Simulation summary

HSE06@PBE predicts that the (010) monoclinic Ga<sub>6</sub>PAs<sub>5</sub> surface (space group Cm) (film thickness 6.1 Å) has a valence band maximum below the vacuum level of 5.46 eV.
PBE+D3(BJ) predicts that the (11-20) surface of Ga3Al2As5 (space group R3m) (6.1 Å film) has a valence band maximum below the vacuum level of 5.05 eV.
As measured, SnO (P4/nmm) has an ionisation energy of 4.65 eV (film, p-type, measured in air, photoelectron spectroscopy in air). r2SCAN gives an isolated sheet of alpha-SnO (space group P4/nmm) (2 layers thick) a valence band maximum below the vacuum level of 4.70 eV.
LDA predicts that the (010) surface plane of orthorhombic gallium aluminum phosphide (GaAl<sub>2</sub>P<sub>3</sub>) (space group Imm2) (film thickness 17.5 Å) has a valence band maximum below the vacuum level of 5.70 eV.
HSE06+D3(BJ) gives the (11-20) rhombohedral AgBiAsI surface (space group R3m) (film thickness 12.5 Å) (remark: doubtful: the cells may differ in a second way, such as a distortion that only some of them made, so their differences needn't come from the stated change) a valence band maximum below the vacuum level of 5.35 eV.
LDA predicts that an isolated sheet of orthorhombic Sb<sub>2</sub>Te<sub>3</sub> (space group Pnma) (2 layers thick) has a valence band maximum below the vacuum level of 4.66 eV.
Measurements on the (110) surface of GaAs (F-43m) find an ionisation energy of 5.49 eV ((110) face, photothreshold). SCAN gives the (110) zinc blende GaAs surface (space group F-43m) (film thickness 4.0 Å) a valence band maximum below the vacuum level of 5.43 eV.
r2SCAN gives an isolated sheet of HfZrP<sub>2</sub>Cl<sub>2</sub> a valence band maximum below the vacuum level of 6.07 eV.
PBEsol predicts that the (001) γ-AlH<sub>3</sub> surface (film thickness 8.6 Å) has a valence band maximum below the vacuum level of 5.67 eV.
LDA predicts that an isolated sheet of Si<sub>2</sub>AsP (remark: doubtful) has a valence band maximum below the vacuum level of 5.78 eV.
LDA gives an isolated sheet of thallium oxide (Tl<sub>2</sub>O) a valence band maximum below the vacuum level of 5.13 eV.
PBE predicts that the (100) tetragonal SrHfO<sub>3</sub> surface (film thickness 8.7 Å) has a valence band maximum below the vacuum level of 5.92 eV.
r2SCAN predicts that an isolated sheet of trigonal ZrAsBr (space group P3m1) (2 layers thick) (remark: doubtful) has a valence band maximum below the vacuum level of 4.63 eV.
PBEsol gives the (100) surface plane of tetragonal calcium strontium oxide (CaSrO<sub>4</sub>) (space group I422) (film thickness 12.1 Å) a valence band maximum below the vacuum level of 3.75 eV.
HSE06@PBE gives an isolated sheet of orthorhombic SnGeSe<sub>2</sub> (space group Pmc2<sub>1</sub>) (1-layer) (remark: doubtful) a valence band maximum below the vacuum level of 4.94 eV.
PBEsol gives the (100) orthorhombic HfGeO<sub>4</sub> surface (space group Cmmm) (film thickness 6.5 Å) a valence band maximum below the vacuum level of 8.02 eV.
PBE+D3 gives the (11-20) trigonal Cd<sub>2</sub>SeTe surface (space group P3m1) (film thickness 6.8 Å) a valence band maximum below the vacuum level of 5.62 eV.
PBE+D3(BJ) predicts that an isolated sheet of trigonal SnSSe (space group P3m1) (1-layer) (remark: doubtful) has a valence band maximum below the vacuum level of 6.30 eV.
PBE+D3(BJ) gives the (11-20) surface of GaAlNP (space group P3m1) (7.0 Å film) a valence band maximum below the vacuum level of 5.25 eV.
PBEsol predicts that the (11-20) trigonal HfSiC<sub>2</sub> surface (space group P3m1) (film thickness 5.0 Å) has a valence band maximum below the vacuum level of 3.70 eV.
vdW-DF-cx predicts that the (0001) β-Si<sub>3</sub>N<sub>4</sub> surface (film thickness 7.3 Å) has a valence band maximum below the vacuum level of 5.76 eV.
HSE06@PBE predicts that the (11-20) surface of Li3LaCSe (space group P3m1) (6.1 Å film) has a valence band maximum below the vacuum level of 3.51 eV.
Experimentally, SnSe (orthorhombic (GeS-type, Pnma)) has an ionisation energy of 4.92 eV ((100) face, XPS secondary cut-off). PBE gives the (110) surface of rock-salt SnSe (space group Fm-3m) (4.2 Å film) a valence band maximum below the vacuum level of 4.69 eV.
PBE+D3(BJ) gives a sheet of α-MgCl2 (space group R-3m) (3 layers) a valence band maximum below the vacuum level of 8.11 eV.
PBE0@PBE gives the (001) monoclinic GeSiO<sub>4</sub> surface (space group P2<sub>1</sub>) (film thickness 21.4 Å) a valence band maximum below the vacuum level of 9.91 eV.
PBE gives a sheet of GeSc2Te4 a valence band maximum below the vacuum level of 5.26 eV.
HSEsol predicts that the (010) surface of MgCdZn2O4 (space group Amm2) (8.0 Å film) has a valence band maximum below the vacuum level of 5.66 eV.
PBEsol+D3(BJ) predicts that the (100) surface of BiSbSe3 (space group Pnma) (17.4 Å film) has a valence band maximum below the vacuum level of 5.19 eV.
LDA gives an isolated sheet of monoclinic Bi<sub>3</sub>SbTe<sub>6</sub> (space group Cm) (1-layer) a valence band maximum below the vacuum level of 5.42 eV.
HSE06 predicts that the (11-20) trigonal LiCuClBr surface (space group P3m1) (film thickness 7.8 Å) has a valence band maximum below the vacuum level of 6.49 eV.
PBEsol predicts that the (11-20) hexagonal ZrSiC<sub>2</sub> surface (space group P6<sub>3</sub>mc) (film thickness 8.4 Å) has a valence band maximum below the vacuum level of 3.38 eV.
PBE gives an isolated sheet of tin magnesium oxide (SnMgO<sub>2</sub>) (remark: doubtful) a valence band maximum below the vacuum level of 5.43 eV.